DFT results

NbMo3S3Se2Te3 (Pm)
functional: optB88-vdW
remark: doubtful
electronic DOS in a window of about ±0.4 eV centered on the Fermi energy: 0.299 states/eV per atom

SrHfZn6Ge3 (P-6), +1.6% biaxial strain in the (0001) plane
functional: GGA-PBE
electronic DOS in a window of about ±0.4 eV centered on the Fermi energy: 0.257 states/eV per atom

NbWMo2Se8 (P3m1), -3% biaxial strain in the (0001) plane, other dimensions held
functional: rev-vdW-DF2
electronic DOS in a window of about ±0.4 eV centered on the Fermi energy: 0.248 states/eV per atom

cubic dibismuth tetroxide
functional: DFT-LDA
electronic DOS in a window of about ±0.4 eV centered on the Fermi energy: 0.568 states/eV per atom

CoZnO2 (P3m1), P3m1 order with 50% unlike pairs
functional: GGA-PBEsol
remark: doubtful
electronic DOS in a window of about ±0.4 eV centered on the Fermi energy: 0.510 states/eV per atom
spin polarization near the Fermi level: -84.80 %
energy difference ΔE with respect to the P3m1 arrangement having 33% dissimilar-atom pairs: 8.983 meV per atom

HfNb2C3 (C2/m)
functional: GGA-PBEsol
electronic DOS in a window of about ±0.4 eV centered on the Fermi energy: 0.320 states/eV per atom

W3MoSi8 (P2/m)
functional: LAK
electronic DOS in a window of about ±0.4 eV centered on the Fermi energy: 0.087 states/eV per atom

Mo2V2S5Se3 (P3m1)
functional: PBE+D3(BJ)
electronic DOS in a window of about ±0.4 eV centered on the Fermi energy: 0.275 states/eV per atom
spin polarization near the Fermi level: -17.73 %
maximum local spin moment: 0.770 μB

TaV3O8 (Amm2), +0.5% uniaxial strain along [010]
functional: GGA-PBEsol
electronic DOS in a window of about ±0.4 eV centered on the Fermi energy: 0.403 states/eV per atom
spin polarization near the Fermi level: 79.42 %
maximum local spin moment: 1.617 μB
energy relative to the unstrained structure: 0.130 meV per atom
σ (uniaxial, tension positive): 0.737 GPa

Sc5Sn3 (P63/mcm)
functional: optB88-vdW
electronic DOS in a window of about ±0.4 eV centered on the Fermi energy: 0.781 states/eV per atom

HfFe6Ge6 (P6/mmm), spins alternating (0001) planes
functional: r2SCAN+rVV10
electronic DOS in a window of about ±0.4 eV centered on the Fermi energy: 0.386 states/eV per atom
maximum local spin moment: 2.411 μB
measured: HfFe6Ge6 (P6/mmm): ordered moment = 1.9 μB (for Fe, powder neutron diffraction at low temperature)

Mo2Pt4NiSi5 (Pm), +2% uniaxial strain along [001]
functional: r2SCAN meta-GGA
electronic DOS in a window of about ±0.4 eV centered on the Fermi energy: 0.421 states/eV per atom
energy relative to the unstrained structure: 3.351 meV per atom
σ (uniaxial, tension positive): 3.769 GPa

Pt4Ni4Ge3Si5 (Pm)
functional: GGA-PBE
electronic DOS in a window of about ±0.4 eV centered on the Fermi energy: 0.290 states/eV per atom

HfZrN2 (C2/m), +1% uniaxial strain along [100]
functional: GGA-PBE
electronic DOS in a window of about ±0.4 eV centered on the Fermi energy: 0.320 states/eV per atom
energy relative to the unstrained structure: 1.147 meV per atom
σ (uniaxial, tension positive): 3.226 GPa

Pd6GeSi5 (P4mm)
functional: r2SCAN meta-GGA
electronic DOS in a window of about ±0.4 eV centered on the Fermi energy: 0.229 states/eV per atom

PtNi5 (Cmmm), spins alternating (100) planes
functional: GGA-PBE
remark: doubtful: the run may have ended in a false, metastable or unconverged electronic or spin state
electronic DOS in a window of about ±0.4 eV centered on the Fermi energy: 1.879 states/eV per atom
maximum local spin moment: 0.617 μB
energy with respect to the ferromagnetically initialized state: 48.11 meV per Ni atom